Simulation summary

According to DFT-r2SCAN, a substitutional Sc dopant (Sc_Ti) (14-fold site) in omega-phase titanium (1 in 36) has a lattice constant a of 4.577 Å, a lattice constant c of 2.839 Å, a mean distance from the doped site to its 14 nearest neighbours of 3.010 Å and a change in volume per atom of 0.917 %.
According to DFT-PBEsol, a Ce-for-Sr substitution (Ce_Sr) in strontium peroxide (Cmcm) (1 in 12) has a lattice constant a of 5.303 Å, a lattice constant b of 7.995 Å, a lattice constant c of 4.803 Å, a mean distance from the doped site to its 8 nearest neighbours of 2.357 Å and a change in volume per atom of -0.301 %.
According to DFT-r2SCAN, RhZn (Pm-3m) has a lattice constant a of 2.985 Å, a density of 10.51 g/cm³, a mean distance to the nearest neighbour of 2.585 Å and a shortest distance between two atoms of 2.585 Å. In experiments on it, a = 3.009 Å (X-ray diffraction).
According to DFT-r2SCAN, ZrAuAl2 (P4/mmm) has a lattice constant a of 4.181 Å and a lattice constant c of 3.979 Å.
At the DFT-r2SCAN level, Sc6PtBi2 (P31m) shows a lattice constant a of 7.841 Å and a lattice constant c of 3.948 Å.
According to DFT-r2SCAN, a Ta-for-Ti substitution (Ta_Ti) (site 2 of 2) in Zr2Ti3VC6 (P4/mmm) (1 in 12) has a lattice constant a of 3.162 Å, a lattice constant c of 13.26 Å, a mean distance from the doped site to its 6 nearest neighbours of 2.242 Å and a change in volume per atom of 0.315 %.
According to DFT-r2SCAN, Mg2GaHg5Te8 (I-42m) (far pair) has a lattice constant a of 13.07 Å, a lattice constant c of 13.10 Å and a shortest distance between the two Ga atoms of 6.552 Å.
According to DFT-HSE06, CdZn3Se3Te (Imm2) has a lattice constant a of 8.369 Å, a lattice constant b of 8.388 Å, a lattice constant c of 11.84 Å, a density of 5.380 g/cm³, a mean distance to the nearest neighbour of 2.525 Å and a mean distance from Se to its 4 nearest neighbours of 2.539 Å.
According to DFT-r2SCAN, Ga2SiS (I-42d) has a lattice constant a of 5.535 Å and a lattice constant c of 11.24 Å.
At the DFT-r2SCAN level, Ba4Au2AsP (P2/m) shows a lattice constant a of 8.108 Å, a lattice constant b of 4.761 Å and a lattice constant c of 8.250 Å.
At the DFT-r2SCAN level, a Bi-for-Sb substitution (Bi_Sb) in Ba2MgSbO6 (Fm-3m) (1 in 4) shows a lattice constant a of 8.234 Å, a mean distance from the doped site to its 6 nearest neighbours of 2.081 Å and a change in volume per atom of 1.459 %.
At the r²SCAN+D3(BJ) level, a N-for-O substitution (N_O) in molybdenum(VI) tetrachloride oxide (I4) (1 in 4) shows a lattice constant a of 8.280 Å, a lattice constant c of 4.040 Å, a mean distance from the doped site to its nearest neighbour of 1.686 Å and a change in volume per atom of -1.095 %.
According to DFT-r2SCAN, an In-for-Sn substitution (In_Sn) in SnGeSi10 (P3m1) (1 in 4) has a lattice constant a of 3.912 Å, a lattice constant c of 19.37 Å, a mean distance from the doped site to its 4 nearest neighbours of 2.526 Å and a change in volume per atom of -0.228 %.
According to DFT-PBEsol, a (100)-oriented film of Ba2MgF6 (about 8 Å thick (on the ordered crystal's own axes)) has a lattice constant a of 4.017 Å, a lattice constant b of 16.30 Å, a mean distance to the nearest neighbour of 2.194 Å and a height between the outermost atoms of 6.617 Å.
According to DFT-r2SCAN, K2LiAlP2 (Ibam) has a lattice constant a of 6.145 Å, a lattice constant b of 14.74 Å and a lattice constant c of 6.093 Å.
At the DFT-r2SCAN level, InAl3P4 (P-4m2) shows a lattice constant a of 3.941 Å and a lattice constant c of 11.16 Å.
At the DFT-r2SCAN level, Pt2Te3 (R-3c) shows a lattice constant a of 6.915 Å and a lattice constant c of 18.18 Å.
According to DFT-HSE06, Br substituting for Cl (site 1 of 2) in Cs2NbOCl5 (I4mm) (1 in 20) has a lattice constant a of 7.285 Å, a lattice constant c of 10.97 Å, a mean distance from the doped site to its nearest neighbour of 2.852 Å and a change in volume per atom of 1.144 %.
At the DFT-r2SCAN level, Ge4SeTe3 (P2/c) shows a lattice constant a of 7.217 Å, a lattice constant b of 8.687 Å, a lattice constant c of 7.234 Å, a density of 5.872 g/cm³, a mean distance to the nearest neighbour of 2.720 Å and a β of the conventional cell of 110.3 °.
At the DFT-r2SCAN level, Ir substituting for Ru in W2RuNi (P4/mmm) (1 in 8) shows a lattice constant a of 3.809 Å, a lattice constant c of 3.834 Å, a mean distance from the doped site to its 12 nearest neighbours of 2.704 Å and a change in volume per atom of 0.140 %.
According to DFT-r2SCAN, Ti2NbPd8 (C2/m) has a lattice constant a of 13.97 Å, a lattice constant b of 3.963 Å, a lattice constant c of 6.390 Å, a density of 10.35 g/cm³, a mean distance to the nearest neighbour of 2.646 Å and a β of the conventional cell of 109.4 °.
At the DFT-r2SCAN level, V4GeSiN2 (P-6m2) shows a lattice constant a of 2.952 Å and a lattice constant c of 11.98 Å.
At the DFT-HSE06 level, Cs3Ca3SeI8 (Cm) (far pair) shows a lattice constant a of 16.19 Å, a lattice constant b of 13.98 Å, a lattice constant c of 11.93 Å and a shortest distance between the two Se atoms of 5.935 Å.
According to DFT-r2SCAN, Mg6InGa5 (C2/m) has a lattice constant a of 9.246 Å, a lattice constant b of 12.88 Å and a lattice constant c of 4.322 Å.